compound & symmetry & system & method & remark & result & observed \\
\hline
Ag2SnS2Se & Cmc21 & - & LDA & doubtful: it includes the strain energy of another functional's geometry & formation energy per atom -0.2 eV atom⁻¹ & - \\
yttrium copper phosphide YCuP & P6₃/mmc, No. 194 & - & mBEEF & - & density of states N(E) averaged over approximately EF ± 0.4 eV 0.428 states/eV per atom & - \\
IrInO4 & I41md & (110) surface, 9.3 Å film & TM & - & E_vac − E_VBM 6.1 eV & - \\
Sc₂Ti₂SiGe & Imma, No. 74 & - & r²SCAN & - & formation energy per atom -0.8 eV atom⁻¹ & - \\
palladium gold indium antimonide Pd₅AuInSb & Amm2, No. 38 & - & LDA & - & cell volume per atom 16 Å³ per atom & - \\
HfTiNi₂Cu₂Ga₂ & P4̄m2, No. 115 & neutral antisite hafnium on the copper sublattice, 32-atom cell, from the pure elements & mBEEF & doubtful: it includes the strain energy of another functional's geometry & E_form 1.4 eV & - \\
H₂MnSeO₅ & C2/c, No. 15 & neutral vacancy on the manganese sublattice, 36-atom cell & PBEsol+DMFT & not the ground state & maximum long-time d-shell magnetic moment in the paramagnetic phase 4.825 Bohr magnetons; maximum equal-time d-shell moment 4.842 Bohr magnetons & - \\
Ca₄IrCu intermetallic & C2/c, No. 15 & - & LDA (VWN) & - & density of states N(E) averaged over approximately EF ± 0.4 eV 0.538 states/eV per atom & - \\
orthorhombic magnesium germanium nitride & Pna2₁, No. 33 & boron at the germanium position, 1 in 8 & BLYP & - & net magnetic moment of the simulation cell (spin only) 1 Bohr magnetons; maximum site-projected spin moment 0.360 Bohr magnetons & - \\
yttrium nickel oxide Y₂Ni₂O₅ & P4₂/m, No. 84 & - & r²SCAN & doubtful: two programs disagree under PBEsol & directional harmonic mean hole mass ⟨1/mh*⟩⁻¹ 8.342 m_0 & - \\
hafnium titanium vanadium oxide HfTiV₂O₈ & Cmmm, No. 65 & (100) surface plane, 9.7 Å film & r2SCAN+rVV10 & - & electron work function 6.4 eV & - \\
Ga₂NAs & R3m, No. 160 & sulfur at the nitrogen position, 1 in 7 & rSCAN & - & density of states N(E) averaged over approximately EF ± 0.4 eV 0.099 states/eV per atom & - \\
Y₂CuAl₇ intermetallic & P4mm, No. 99 & neutral vacancy on the aluminum sublattice (site 2 of 5), 30-atom cell, from the pure elements & HSE06 & doubtful: it includes the strain energy of another functional's geometry & E_form 0.2 eV & - \\
scandium iron silicide ScFe₄Si₂ & P4₂/mnm, No. 136 & (001) surface plane, 9.3 Å film & mTASK & doubtful & electron work function 4.0 eV & - \\
Sn₃Se₃S & - & neutral antisite tin on the selenium sublattice (2-fold site) in a sheet, 28-atom cell & N12-SX & doubtful & E_vac − E_CBM 3.9 eV & - \\
AgInBi & Immm & (001) surface, 17.6 Å film & vdW-DF3-opt1 & doubtful & density of states N(E) averaged over approximately EF ± 0.2 eV 0.446 states/eV per atom & - \\
Zr3Pt2AuAl3 & P-62m & (10-10) surface, 5.9 Å film & HSE12s & doubtful: it includes the strain energy of another functional's geometry & specific surface energy 2.2 J m-2 & - \\
V & Im-3m & (111) surface, 3.4 Å film & r²SCAN & - & specific surface energy 2.7 J m-2 & V (bcc, Im-3m): mean surface energy = 2.5 J/m² \\
indium gallium aluminum antimonide In₃Ga₄AlSb₈ & Cm, No. 8 & neutral antisite aluminum on the gallium sublattice (site 3 of 4), 48-atom cell & PBEsol & - & calculated energy gap between occupied and unoccupied states 0.000 eV & - \\
hafnium nickel aluminum antimonide Hf₂Ni₂AlSb & I4̄2d, No. 122 & - & HSE06 & - & me* 0.40 m_0 & - \\
Te (tellurium) & Pm3̄m, No. 221 & - & LDA & - & calculated electronic band gap 0.0 eV & Te (P3121): band gap = 0.33 eV \\
WSSe & Pmma, No. 51 & neutral selenium self-interstitial, 24-atom cell & rVV10 & doubtful: the cells may differ in a second way, such as a distortion that only some of them made, so their differences needn't come from the stated change & calculated largest energy gap near the Fermi level 0.710 eV; calculated energy gap between occupied and unoccupied states 0.710 eV & WSSe (P3m1): optical gap = 1.84 eV (film, 1 layer, photoluminescence band centre) \\
ScPdP & P31m & Pt substituting for Pd, 1 in 9 & r2SCAN+SOC & doubtful: it includes the strain energy of another functional's geometry & substitutional energy 0.0 eV & - \\
Cd₃Hg₃S₅Se & P1, No. 1 & indium at the mercury position (site 1 of 3), 1 in 9 & LDA & - & calculated energy gap between occupied and unoccupied states 0.000 eV & - \\